Simulation summary

monoclinic Hf₈C₃N₃ (C2/m), C2/m configuration, 33% heteroatomic pairs
functional: BLYP
calculated band gap: 0.00 eV

hexagonal WMoS₂Se₂ (P6̄m2), +0.5% (0001) biaxial strain
functional: GFN1-xTB (tight binding)
strain energy per atom: 0.540 meV per atom
average of the two in-plane principal stresses (tension taken as positive): 0.981 GPa

TaWMoP3 (Amm2), +1.2% uniaxial strain along [100]
functional: DFT (PBEsol)
maximum first-shell bond length around tungsten: 2.471 angstrom
average transverse strain: -0.435 %

orthorhombic TiTaCu₆ (Pmm2)
functional: PET-MAD-S 1.6 (machine-learned potential)
cell volume per atom: 12.8 Å³/atom

zinc-blende ZnS (F-43m), -1.2% biaxial strain in the (001) plane
functional: WC
calculated minimum direct band gap: 2.054 eV
observed: unstrained ZnS (sphalerite, F-43m): band gap = 3.6 eV (at Γ)

BaSiCO (P3m1)
functional: PW91
cell volume per atom: 16.2 Å³/atom

Mg (Im-3m)
functional: DFT (PBE)
remark: doubtful
⟨v_F⟩: 12.77 10⁵ m/s

monoclinic TaZrW₂ (P2/m), same cell size and shape as TaNbW₂
functional: DFT (PBEsol)
average nearest-neighbor distance: 2.756 angstrom
mean distance between the zirconium site and the 8 closest atoms: 2.781 angstrom

tetragonal WMoO₆ (P4mm), -1% (001) biaxial strain
functional: DFT (PBE)
cell volume per atom: 14.4 Å³/atom

Ga2B2N3As (Pmm2), at 4 GPa
functional: rev-vdW-DF2
maximum first-shell bond length around nitrogen: 1.791 angstrom
ΔV/V_0: -9.496 %

orthorhombic Sc₂ZrAs₂S₂ (Pmmm)
functional: DFT (PBEsol)
average DOS within approximately ±0.2 eV of the Fermi level: 0.391 states/eV per atom

trigonal Al₂AsSb (P3m1), (0001) in-plane biaxial strain of +2%, no out-of-plane cell relaxation
functional: PET-OMAD-S (machine-learned potential)
lowest optical phonon frequency at Γ (imaginary shown as negative): 61.86 cm^-1

cubic iridium triantimonide (IrSb₃) (Im3̄)
functional: r2SCAN meta-GGA
lattice parameter a: 9.327 angstrom
crystal density: 9.128 g cm⁻³
average nearest-neighbor distance: 2.636 angstrom
minimum first-shell distance around Ir: 2.636 angstrom
maximum first-shell bond length around iridium: 2.636 angstrom
observed: a = 9.251 Å (skutterudite), density = 9.35 g/cm³ (skutterudite)

monoclinic Fe₂CoNi (P2/m)
functional: EAM (force field)
lowest optical phonon frequency at Γ (imaginary shown as negative): 111.8 cm^-1

rhombohedral magnesium metasilicate (MgSiO₃) (R32), -2.4% [11̄00] uniaxial strain
functional: DFT (PBE)
cell volume per atom: 8.8 Å³/atom
observed: unstrained MgSiO3 (Pbca): volume = 10.40 Å³/atom (diffraction)

ZrS2 (P-3m1), -2.25% biaxial strain in the (0001) plane
functional: HSE06@PBE
calculated minimum direct band gap: 2.385 eV